DFT results

* TiNb5Mo6 [Immm]: DFT-r2SCAN volume 17 A^3/atom
* monoclinic PdAuCu<sub>3</sub> [C2/c, no. 15]: EAM (force field) lowest optical phonon frequency at Γ (imaginary shown as negative) 48.75 1/cm
* trigonal YSc<sub>3</sub>C<sub>2</sub>S<sub>2</sub> [P3m1, no. 156], neutral C<sub>i</sub>, 32-atom cell, from the pure elements: SevenNet-0+D3(BJ) (machine-learned potential) formation energy 1.0 eV
* orthorhombic NiGaAlO<sub>4</sub> [Imma, no. 74], Sn<sub>Ga</sub>, 1 in 4: DFT-r2SCAN (remark: not the ground state) lattice constant a 5.792 angstrom, b 5.834 angstrom, unit-cell parameter c 8.291 angstrom, average distance from the impurity site to the 4 nearest atoms 2.050 angstrom, change in cell volume per atom 3.923 %
* Zr3Ge [P1], neutral Zr-on-Ge antisite, 32-atom cell, Zr-rich: AM05 (remark: doubtful: it includes the strain energy of another functional's geometry) formation energy 0.8 eV
* tetragonal Ti<sub>2</sub>Cr(101) [I4/mmm, no. 139], 11.6 Å film: r2SCAN+rVV10 density of states within about 0.2 eV of the Fermi energy 1.481 states/eV per atom
* TiCrP [P-62m]: DFT-HSE06 density of states within about 0.4 eV of the Fermi energy 0.386 states/eV per atom
* RbYTl2I6 [R3]: DFT-PBEsol directionally averaged hole effective mass (harmonic mean) 0.838 mₑ, Voigt–Reuss–Hill shear modulus 2.44 GPa, E<sub>VRH</sub> 6.86 GPa, c<sub>11</sub> 17.28 GPa, c<sub>12</sub> 14.13 GPa, c<sub>13</sub> 9.88 GPa
* tetragonal HfNb<sub>2</sub>Ga<sub>2</sub>(100) [P4/mbm, no. 127], 7.0 Å film: DFT-PBEsol calculated band gap 0.0 eV
* orthorhombic In<sub>5</sub>GaP<sub>3</sub>As<sub>3</sub> [Pmm2, no. 25], neutral V<sub>In</sub> (site 4 of 5), 24-atom cell, from the pure elements: DFT (LDA) (remark: doubtful: it includes the strain energy of another functional's geometry) formation energy 3.5 eV
* monoclinic Ga<sub>3</sub>Al<sub>2</sub>P<sub>4</sub>Sb [Cm, no. 8]: GFN1-xTB (tight binding) volume 23 A^3/atom
* tetragonal FePd<sub>5</sub>Sb [P4/mmm, no. 123], neutral Fe<sub>Pd</sub> (10-fold site), 28-atom cell: PBEsol+DMFT maximum dynamically screened moment of a d shell in the paramagnetic state 3.059 μ_B, maximum short-time (τ = 0) d-shell moment 3.150 μ_B
* Ta5Nb3C8 [R-3m], Hf substituting for Nb (site 2 of 2), 11.1% Hf: DFT-PBEsol density of states within about 0.4 eV of the Fermi energy 0.322 states/eV per atom
* trigonal VMoP<sub>2</sub>(10-10) [P-3m1, no. 164], 5.4 Å film: AM05 electron work function 4.6 eV
* orthorhombic YTaN<sub>2</sub>O(100) [Pnma, no. 62], 5.7 Å film: DFT-r2SCAN γ<sub>surf</sub> 1.5 J/m2
* monoclinic La<sub>3</sub>Co<sub>2</sub>Ga<sub>3</sub>(010) [C2/m, no. 12], 10.9 Å film: rMS-RPBEl electron work function 3.1 eV
* AsTe2, (0001) film, about 11 Å thick, with S for the outermost Te: DFT-HSE06 (remark: doubtful) density of states within about 0.2 eV of the Fermi energy 0.362 states/eV per atom
* monoclinic MgCd<sub>2</sub>Zn<sub>3</sub>Se<sub>6</sub> [Cm, no. 8], neutral V<sub>Zn</sub> (site 3 of 3), 36-atom cell: r2SCAN+rVV10 (remark: doubtful: the moment doesn't fit the electron count, so bands are partly filled on this k-mesh) calculated largest eigenvalue gap in the neighborhood of the Fermi level 1.624 eV, calculated energy gap between occupied and unoccupied states 0.000 eV
* C16 Al<sub>2</sub>Cu, Zr<sub>Al</sub>, 6.25% Zr: DFT-HSE06 density of states within about 0.4 eV of the Fermi energy 0.256 states/eV per atom
* Y3Cu2Zn4 [C2/m]: DFT-PBEsol density of states within about 0.2 eV of the Fermi energy 0.798 states/eV per atom
* monoclinic ZnSc<sub>2</sub>SnN<sub>4</sub> [Pm, no. 6]: WC calculated band gap 0.8 eV
* tetragonal SrMg<sub>2</sub>Rh<sub>2</sub> [P4/mbm, no. 127], neutral V<sub>Sr</sub>, 30-atom cell, from the pure elements: DFT-r2SCAN formation energy 1.1 eV
* monoclinic rubidium tetrachloroaurate [C2/c, no. 15]: DFT-HSE06 calculated largest eigenvalue gap in the neighborhood of the Fermi level 3.372 eV, calculated energy gap between occupied and unoccupied states 3.372 eV [lab value: optical gap 2.37 eV (layered ABX4 type, monoclinic, powder absorption spectroscopy)]
* orthorhombic Y<sub>2</sub>Ge<sub>3</sub> [Immm, no. 71], neutral Y<sub>i</sub>, 25-atom cell: DFT-PBEsol density of states within about 0.4 eV of the Fermi energy 0.470 states/eV per atom
* Hf5Te4 [I4/m], Mo substituting for Hf (12-fold site), 10% Mo: DFT-PBEsol density of states within about 0.4 eV of the Fermi energy 0.478 states/eV per atom
* Co2NiAg [P4/mmm]: BEEF-vdW density of states within about 0.4 eV of the Fermi energy 1.281 states/eV per atom, spin polarization around the Fermi energy -78.33 %, largest local spin magnetic moment μ<sub>spin</sub> 1.741 μ_B
* MgYAu2 [Fm-3m], Cd substituting for Mg, 1 in 8: r2SCAN+SOC substitution energy E<sub>sub</sub> 0.3 eV
* Ti4Pt3NiGe4 [Amm2], neutral Ge vacancy (next to 1 Ni, 3 Pt and 6 Ti), 24-atom cell, from the pure elements: WC (remark: doubtful: it includes the strain energy of another functional's geometry) formation energy 4.3 eV
* rhombohedral RbEuS<sub>2</sub> [R-3m, no. 166]: HISS total magnetic moment per atom 1.5 μB/atom
* rhombohedral K<sub>2</sub>PbHgCl<sub>6</sub> [R3, no. 146], Sr<sub>K</sub> (site 2 of 2), 1 in 6: DFT-r2SCAN net magnetic moment of the simulation cell (spin only) 1 μ_B, largest local spin magnetic moment μ<sub>spin</sub> 0.430 μ_B
* Y2SbTe [P4/mmm], (110) surface, 15.3 Å film: HISS+SOC calculated band gap 0.0 eV
* calcium metagermanate wollastonite [P-1, no. 2], Bi<sub>Ca</sub> (site 3 of 3), 1 in 6: DFT-r2SCAN substitution energy E<sub>sub</sub> 6.9 eV